First-principles data

compound; space group; theory; result; experiment
C2H6Zn; P2_1/c; r2SCAN+D3(BJ); V/N 9.3 Å^3/atom; volume = 10.61 Å³/atom (150 K, diffraction)
AlPd3; Pm-3m; PBEsol+DMFT; "maximum dynamically screened moment of a d shell in the paramagnetic state 0.041 Bohr magnetons; maximum instantaneous local moment of a d shell 0.697 Bohr magnetons; quasiparticle mass enhancement 1/Z 1.071"; -
Fe3Pt2PdNi6; Pmm2; DFT (PBEsol); "average DOS within approximately ±0.4 eV of the Fermi level 0.942 states/eV per atom; near-E_F spin polarization -57.29 %; highest spin moment of any atom 3.077 Bohr magnetons"; -
TaCo2Al5; I4/mmm; r2SCAN meta-GGA; "lattice parameter along the a axis 3.891 Å; c-axis lattice parameter 14.22 Å; mass density 6.687 g/cm3; average distance from each atom to its closest neighbor 2.474 Å; minimum first-shell coordination distance d_min of Ta 2.752 Å; longest Ta–X distance (X = first-shell neighbor) 2.860 Å"; -